DFT results

According to HSE, rhombohedral La6WO12 [R-3] has a modulus of elasticity (HSE06) of 147 GPa, a modulus of rigidity from HSE06 of 56 GPa and a bulk modulus of elasticity of 131.7 GPa. According to HSE, GdGaO3 [Pnma] has a modulus of elasticity (HSE06) of 237 GPa, a modulus of rigidity from HSE06 of 91 GPa, a bulk modulus calculated with the HSE06 hybrid functional of 195 GPa and a characteristic acoustic impedance of 50.76 MRayl. At the HSE level, orthorhombic lanthanum yttrium oxide [Pnma] shows a modulus of elasticity (HSE06) of 172 GPa, a shear modulus μ of 66.1 GPa and a bulk modulus of elasticity of 144 GPa. At the HSE level, rhombohedral Ba3NiO4 [R-3c] shows a modulus of elasticity (HSE06) of 89 GPa, a modulus of rigidity from HSE06 of 34 GPa, a bulk modulus calculated with the HSE06 hybrid functional of 76 GPa and a characteristic acoustic impedance of 26.97 MRayl. At the HSE level, beta-silicon nitride [P6_3/m] shows a modulus of elasticity (HSE06) of 335 GPa, a shear modulus μ of 130.6 GPa, a bulk modulus calculated with the HSE06 hybrid functional of 257 GPa and an isotropic aggregate Poisson's ratio of 0.283. In the lab, it shows a Young's modulus of 300 GPa (β, ceramic), a shear modulus of 122 GPa (β) and a bulk modulus of 270 GPa (equation of state). At the HSE level, trigonal rubidium thulium double tungstate (RbTmW2O8) [P-3m1] shows a modulus of elasticity (HSE06) of 39 GPa, a modulus of rigidity from HSE06 of 16 GPa and a bulk modulus of elasticity of 24.1 GPa. According to HSE, hexagonal InGaO3 has a modulus of elasticity (HSE06) of 224 GPa, a modulus of rigidity from HSE06 of 85 GPa, a bulk modulus calculated with the HSE06 hybrid functional of 199 GPa and a specific modulus of 33.3 GPa cm³/g. At the HSE level, rhombohedral Gd3InO6 [R-3] shows a modulus of elasticity (HSE06) of 153 GPa, a modulus of rigidity from HSE06 of 58 GPa and a bulk modulus of elasticity of 146.9 GPa. According to HSE, ilmenite-type magnesium metastannate [R-3] has a modulus of elasticity (HSE06) of 214 GPa, a shear modulus μ of 84 GPa, a bulk modulus of elasticity of 160 GPa and a ΘD of 570.4 K. According to HSE, monoclinic KBi5S8 [C2/m] has a modulus of elasticity (HSE06) of 26 GPa, a shear modulus μ of 10 GPa, a bulk modulus of elasticity of 29 GPa, a G_min of 2.4 GPa and a minimum of the anisotropic Poisson's ratio of -0.405. According to HSE, monoclinic lithium manganese(III) oxide has a modulus of elasticity (HSE06) of 168 GPa, a modulus of rigidity from HSE06 of 68 GPa, a bulk modulus calculated with the HSE06 hybrid functional of 109 GPa and a specific modulus of 39.8 GPa cm³/g. At the HSE level, K2Pb3MnO8 [R3m] shows a modulus of elasticity (HSE06) of 46 GPa, a shear modulus μ of 17 GPa, a bulk modulus of elasticity of 59 GPa and a compressional wave velocity of 3.706 km/s. According to HSE, Co2Te3O8 [C2/c] has a modulus of elasticity (HSE06) of 65 GPa, a shear modulus μ of 25.4 GPa, a bulk modulus calculated with the HSE06 hybrid functional of 48 GPa and an isotropic aggregate Poisson's ratio of 0.276. In experiments on it, the bulk modulus is 40 GPa (powder, synchrotron X-ray diffraction in neon). According to HSE, triclinic V6O11 [P-1] has a modulus of elasticity (HSE06) of 252 GPa, a modulus of rigidity from HSE06 of 98 GPa and a bulk modulus of elasticity of 202.7 GPa. At the HSE level, chalcopyrite silver indium sulfide [I-42d] shows a modulus of elasticity (HSE06) of 46 GPa, a shear modulus μ of 17 GPa, a bulk modulus of elasticity of 56 GPa, a G_min of 9.7 GPa and a ratio of minimum linear compressibility to volume compressibility of 33.0 %. In the lab, it shows a bulk modulus of 54.1 GPa (chalcopyrite). At the HSE level, cubic CuSc5S8 [F-43m] shows a modulus of elasticity (HSE06) of 74 GPa, a shear modulus μ of 28 GPa, a bulk modulus of elasticity of 76 GPa, a G_min of 19.6 GPa and a minimum of the anisotropic Poisson's ratio of 0.117. According to HSE, YScO3 [Pnma] has a modulus of elasticity (HSE06) of 231 GPa, a shear modulus μ of 90 GPa and a bulk modulus of elasticity of 178 GPa. At the HSE level, orthorhombic Al2VO5 [Cmcm] shows a modulus of elasticity (HSE06) of 253 GPa, a shear modulus μ of 98.2 GPa, a bulk modulus calculated with the HSE06 hybrid functional of 197 GPa and an isotropic aggregate Poisson's ratio of 0.287. According to HSE, rhombohedral La3Mn2Sb3O14 [R-3m] has a modulus of elasticity (HSE06) of 216 GPa, a shear modulus μ of 84 GPa, a bulk modulus of elasticity of 164.3 GPa and a G_min of 78.8 GPa. According to HSE, FeTi2O5 [Cmcm] has a modulus of elasticity (HSE06) of 182 GPa, a shear modulus μ of 68.1 GPa and a bulk modulus calculated with the HSE06 hybrid functional of 190 GPa. At the HSE level, CuMn2Ti3(PO4)6 [P1] shows a modulus of elasticity (HSE06) of 76 GPa, a shear modulus μ of 26.9 GPa and a bulk modulus calculated with the HSE06 hybrid functional of 130 GPa. According to HSE, rhombohedral MgNi4O8 [R-3m] has a modulus of elasticity (HSE06) of 189 GPa, a modulus of rigidity from HSE06 of 76 GPa and a bulk modulus of elasticity of 121.4 GPa. According to HSE, In2SnTe [I-42d] has a modulus of elasticity (HSE06) of 45 GPa, a modulus of rigidity from HSE06 of 18 GPa and a bulk modulus of elasticity of 35.5 GPa. According to HSE, Mn2Fe3Cr(PO4)6 [P1] has a modulus of elasticity (HSE06) of 140 GPa, a shear modulus μ of 53.2 GPa and a bulk modulus calculated with the HSE06 hybrid functional of 128 GPa.